When Hg$_2$Cd$_5$S$_6$Te (space group R3m, no. 160) is calculated with PBEsol, the computed band gap is 0.0 eV.

When Mg2CuZnS4 (space group P4mm) is calculated with PET-OMAD-S (machine-learned potential), the bulk modulus is 89 GPa.

When Sc$_5$AlN$_6$ (space group P31m, no. 157) is calculated with r2SCAN, the computed band gap is 1.1 eV.

When clinoenstatite (MgSiO$_3$) (space group P2$_1$/c, no. 14) (+1.6% biaxial strain parallel to (010), zero out-of-plane strain) is calculated with r2SCAN, the mean distance to the nearest neighbour is 1.700 Å, the shortest distance from O to its first shell of neighbours is 1.594 Å and the longest distance from O to its first shell of neighbours is 1.682 Å.

We ran RPBE on Al$_2$Cu (space group P$\bar{3}$m1, no. 164) (+2.4% biaxial strain parallel to (0001), zero out-of-plane strain) and found that its density of states within about 0.2 eV of the Fermi level is 0.244 states/eV per atom and its mean Fermi velocity is 10.13 10⁵ m/s.

We ran LDA on Ni$_3$Si (space group Pm$\bar{3}$m, no. 221) and found that its mean Fermi velocity is 1.638 10⁵ m/s.

When ceria (CeO$_2$) (space group Fm$\bar{3}$m, no. 225) is calculated with SCAN (remark: doubtful), the lowest optical phonon at the zone centre (negative if imaginary) is 261.3 cm⁻¹.

We ran MACE-MPA-0 (machine-learned potential) on Hf2Ti2CN3 (space group Pmm2) and found that its volume is 11 Å³ per atom.

We ran PBE on TaNbWC3 (space group P-62c) and found that its formation energy is 0.0 eV per atom.

When Al2AsSb (space group R3m) (-1.6% biaxial strain in the (0001) plane) is calculated with PET-OMat-S+D3(BJ) (machine-learned potential), the volume is 25 Å³ per atom.

When NaMnO$_2$ (space group P$\bar{1}$, no. 2) (-3% biaxial strain parallel to (001), zero out-of-plane strain) is calculated with PBEsol, the magnetic moment is 0.0 μB per atom.

We ran PBEsol on Ni$_2$GeSi (space group Pmc2$_1$, no. 26) (+0.5% isotropic strain within the (010) plane) and found that its density of states within about 0.2 eV of the Fermi level is 0.271 states/eV per atom, its energy relative to the unstrained cell is 0.545 meV/atom and its mean in-plane stress, positive in tension is 1.396 GPa.

We ran SevenNet-0+D3(BJ) (machine-learned potential) on InOF (space group Fddd, no. 70) and found that its formation energy is -2.1 eV per atom.

When HfReS$_2$Se$_2$ (space group P3m1, no. 156) (same cell size and shape as MoReS$_2$Se$_2$) is calculated with PBE+D3(BJ), the mean distance to the nearest neighbour is 2.477 Å and the mean distance from the Hf site to its 6 nearest neighbours is 2.554 Å.

When Sr$_2$FeP$_3$ (space group P2$_1$/c, no. 14) is calculated with PBE, the volume is 22 Å³ per atom.

When Al2GaP3 (space group Cc) (-1.5% biaxial strain in the (001) plane) is calculated with HSE06@PBE, the computed smallest direct gap is 2.642 eV.

When NaH$_2$P$_3$O$_9$ (space group P$\bar{1}$, no. 2) is calculated with r2SCAN, the formation energy is -2.1 eV per atom.

When WRuIrCo (space group Pmmm, no. 47) (uniaxially strained by -1.5% along [100]) is calculated with PBEsol, the longest distance from Ir to its first shell of neighbours is 2.684 Å and the mean transverse strain is 0.521 %.

We ran PBEsol on Ga$_2$AlN$_3$ (space group P3m1, no. 156) (+1.6% isotropic strain within the (10$\bar{1}$0) plane) and found that its energy relative to the unstrained cell is 6.651 meV/atom and its mean in-plane stress, positive in tension is 6.051 GPa.

We ran LDA on FePd (space group R$\bar{3}$m, no. 166) and found that its density of states within about 0.2 eV of the Fermi level is 0.940 states/eV per atom, its mean Fermi velocity is 3.636 10⁵ m/s, its spin polarisation near the Fermi level is -69.00 % and its largest spin moment on one atom is 2.932 μB. As measured, FePd (CuAu type, P4/mmm) has an ordered moment of 2.9 μB (for Fe, ordered state).

When CdCl$_2$ (space group R$\bar{3}$m, no. 166) (same cell size and shape as CdBr$_2$) is calculated with PBE+D3(BJ) (remark: doubtful), the Poisson's ratio (Hill average) is 0.208.

We ran PBEsol on Sc$_4$AsN$_3$ (space group Cm, no. 8) and found that its hole mass (harmonic mean over directions) is 0.946 m_e.

When an atomically thin sheet of AlCl3 (aluminum chloride) (+2% in-plane biaxial strain) is calculated with PBEsol, the computed band gap is 5.4 eV.

We ran WC on CsCl-type NiAl (+0.8% isotropic strain within the (110) plane) and found that its density of states within about 0.2 eV of the Fermi level is 0.416 states/eV per atom and its mean Fermi velocity is 7.318 10⁵ m/s.

We ran PBEsol on Au$_4$PO$_4$I (space group C2/m, no. 12) (remark: doubtful) and found that its mean distance to the nearest neighbour is 2.184 Å and its lattice constant b is 3.571 Å.

We ran PBEsol on Zn2SnGeO6 (space group R3) (+1.5% uniaxial strain along [0001]) and found that its electron effective mass is 0.19 electron masses.

When Ti$_2$Ta$_2$NbVC$_6$ (space group Amm2, no. 38) is calculated with optB88-vdW, the density of states within about 0.4 eV of the Fermi level is 0.397 states/eV per atom.

When Sr2CuO2Br (space group R-3m) is calculated with MACE-MPA-0 (machine-learned potential), the volume is 23 Å³ per atom. In the lab, Sr2CuO2Br (R-3m) shows a volume of 22.21 Å³/atom (diffraction).

When MoAsF (space group R3m, no. 160) (uniaxially strained by +1.5% along [1$\bar{1}$00]) is calculated with GW (G₀W₀@PBE), the computed smallest direct gap is 1.838 eV.

When MoW$_2$S$_9$ (space group Cmmm, no. 65) (1 GPa) is calculated with GFN1-xTB (tight binding), the density of states within about 0.4 eV of the Fermi level is 0.313 states/eV per atom.

We ran PBE on NbSe$_2$Br$_2$ (space group C2/m, no. 12) (+1.2% isotropic strain within the (001) plane) (remark: doubtful) and found that its electron effective mass is 0.56 electron masses.

When NbW (space group Pm$\bar{3}$m, no. 221) is calculated with AM05 (remark: doubtful: it includes the strain energy of another functional's geometry), the energy relative to the Cmmm order is 9.464 meV/atom.